Calculated properties

crystal & symmetry & functional & calculated band gap [eV] & experimental value \\
\hline
tetragonal Mg$_{3}$Pt$_{17}$Ga$_{4}$ & P422 & r2SCAN & 0.00 & - \\
orthorhombic arsenic telluride & Pnma & HSE06 & 0.60 & As2Te3 (amorphous): optical gap 0.82 eV (298 K, Tauc extrapolation, optical absorption) \\
Ca8PoS7 & R-3m & r2SCAN & 0.70 & - \\
monoclinic Cu$_{2}$PdGeO$_{4}$ & C2/m & HSE06 & 2.28 & - \\
rhombohedral Mg$_{2}$Ti$_{3}$Pd$_{17}$Au$_{6}$ & R-3m & r2SCAN & 0.00 & - \\
tetragonal Cs$_{2}$Pt$_{4}$Ge$_{3}$Si & P-4m2 & r2SCAN & 0.00 & - \\
tetragonal Ba$_{3}$HgTe$_{3}$ & P4/nmm & HSE06 & 1.56 & - \\
rhombohedral germanium selenide & - & DD-r2SCANH with spin-orbit coupling & 0.56 & GeSe (Pnma): band gap 1.2 eV (optical) \\
hexagonal LuCuSe$_{2}$ & P6$_{3}$mc & DD-r2SCANH with spin-orbit coupling & 1.99 & - \\
triclinic Ti$_{8}$Ge$_{16}$O$_{47}$Se & P1 & HSE06 & 3.18 & - \\
hexagonal Be$_{3}$TaN$_{3}$ & P-6m2 & HSE06 & 2.06 & - \\
tetragonal ZnAu$_{2}$O$_{4}$ & I4$_{1}$/amd & HSE06+D3 & 2.59 & - \\